[BEEF-vdW] HgZn2O3 (Fdd2), (010) surface, 10.2 Å film (remark: doubtful: it includes the strain energy of another functional's geometry): surface energy per unit area = 0.65 J/m2
[MACE-MPA-0 (machine-learned potential)] Bi4InAl3Rb4H4 (P3m1): elastic constant C44 = 10.03 GPa, ω_max(Γ) of the simulation cell = 1464 cm-1, formation energy referenced to the P3m1 phases of RbInBiH and RbAlBiH = 3.797 meV/atom, Hill-averaged Poisson ratio = 0.301, polycrystalline longitudinal sound velocity = 2.573 km/s, isotropic aggregate VS = 1.373 km/s
[HISS] CdI2-type SiS2: computed band gap = 2.67 eV
[HSE06 hybrid DFT] PtYbGe (Pnma) (remark: doubtful: it includes the strain energy of another functional's geometry): formation energy from the elements = -0.96 eV atom⁻¹
[r2SCAN meta-GGA] Ru5Rh4Pt (Pm), neutral O interstitial, 40-atom cell: maximum atomic displacement in the host lattice = 0.271 Å
[HISS] BaAu2GeSn (P4/nmm), Ba_i^{0} defect, 30-atom simulation cell: DOS within ~0.4 eV of EF = 0.311 states/eV per atom
[DFT (PBEsol)] Zn11Sr (I4_1/amd), Cd_Zn defect (site 1 of 3), site fraction 1/22: DOS within ~0.4 eV of EF = 0.195 states/eV per atom
[DFT (PBEsol)] CrAg8 (I4/mmm), (001) surface, 4.1 Å film: magnetic moment = 0.52 Bohr magnetons per atom
[DFT (PBEsol)] CuCo3TaTi (R3m), W_Ti defect, site fraction 1/4: DOS within ~0.4 eV of EF = 1.320 states/eV per atom
[MGGAC] SrPdAs (P63/mmc), Ag substituting for Pd, 1 in 8 (remark: doubtful): DOS within ~0.4 eV of EF = 0.390 states/eV per atom
[DFT-LDA] AlPS4 (C2/m) (remark: doubtful: it includes the strain energy of another functional's geometry): formation energy from the elements = -0.68 eV atom⁻¹
[HSE03] BiSbTe3 (R3m): computed smallest valence-to-conduction band gap at the same k-point = 0.462 eV
[r2SCAN meta-GGA] YCuPb (P63mc), (10-10) surface, 15.8 Å film: surface energy per unit area = 1.40 J/m2
[HSE06 hybrid DFT] GaPt3, (101) slab, ~9 Å thick, outermost Pt replaced by Ni (remark: doubtful): E_vac − EF = 4.67 eV
[mBEEF] NaLa2FeO6 (R-3), Mn substituting for Fe, 1 in 4: total magnetic moment per cell = 11 Bohr magnetons, maximum spin magnetic moment on a single atom = 2.488 Bohr magnetons
[AM05] Ca3SrO4 (Pm-3m): computed widest DOS gap near the Fermi level EF = 3.318 eV, computed gap between the highest occupied and lowest unoccupied levels = 3.318 eV
[r2SCAN meta-GGA] perovskite KVF3 (Pm-3m), Ba substituting for K, 1 in 8 (remark: not the ground state): a-axis lattice constant = 4.162 Å, avg. dopant–NN distance (12 neighbors) = 2.846 Å, volumetric strain based on volume per atom = 2.545 %
[DFT (PBEsol)] Al6GaAs6Sb (R3m), Ga_As^{0} defect (site 6 of 6), 42-atom supercell, referenced to the pure elements (remark: doubtful): E_form = 2.63 eV
[DFT (PBEsol)] Ta3NbAu2 (Fmm2): DOS within ~0.4 eV of EF = 0.857 states/eV per atom, formation energy referenced to the I4/mcm phases of Nb2Au and Ta2Au = -0.839 meV/atom
[r2SCAN meta-GGA] GaCsP (Immm), H_i^{0} defect, 30-atom simulation cell: maximum atomic displacement in the host lattice = 0.319 Å
[r2SCAN meta-GGA] B2 InPd, Ru_Pd defect, site fraction 1/16: a-axis lattice constant = 3.262 Å, avg. dopant–NN distance (8 neighbors) = 2.813 Å, volumetric strain based on volume per atom = -0.483 %
[r2SCAN meta-GGA] Ca2Pd4SnSi3 (P-4m2), In substituting for Sn, 1 in 4: a-axis lattice constant = 4.223 Å, lattice parameter c = 10.40 Å, avg. dopant–NN distance (4 neighbors) = 2.652 Å, volumetric strain based on volume per atom = -0.061 %
[WC] Al3RhHf2 (R-3m), Au_Rh defect, site fraction 1/4 (remark: doubtful: it includes the strain energy of another functional's geometry): substitution energy E_sub = 0.74 eV
[PET-OMat-S (machine-learned potential)] Rh4Ni (I4/mmm), neutral Rh vacancy (next to 4 Ni and 8 Rh), 25-atom cell, Rh-rich: E_form = 1.69 eV
[PET-OMat-S+D3(BJ) (machine-learned potential)] K2HgGeSe4 (I-42m) (remark: without LO-TO splitting): highest-frequency Γ mode without LO–TO splitting = 260 cm-1
[DFT (PBEsol)] V2InYO8 (I-4m2) (remark: doubtful: the cell is unstable against strain in DFT): elastic constant C11 = 250.7 GPa, elastic constant C12 = 65.62 GPa, elastic constant C13 = 102.4 GPa, elastic constant C33 = 282.3 GPa, elastic constant C44 = -73.75 GPa
[r2SCAN meta-GGA] Mn2YGe2 (I4/mmm): a-axis lattice constant = 4.082 Å, lattice parameter c = 10.98 Å [lab value: a = 3.984 Å (293 K, neutron powder diffraction)]
[r2SCAN meta-GGA] FeCa4O5 (001) surface (I4/m), t_film = 9.4 Å: maximum spin magnetic moment on a single atom = 3.608 Bohr magnetons
[r2SCAN+rVV10] NbHf2C3 (P-3m1), Ti_Hf defect, site fraction 1/8: DOS within ~0.4 eV of EF = 0.237 states/eV per atom
[r2SCAN meta-GGA] Cd3HgSe4 (Pmn21): average volume per atom = 29.0 Å^3/atom
[PET-OMat-S (machine-learned potential)] Ag3Al5 (P4/mmm): K0 = 81 GPa
[DFT (PBEsol)] Sc3SiTe2 (C2/m): average volume per atom = 22.9 Å^3/atom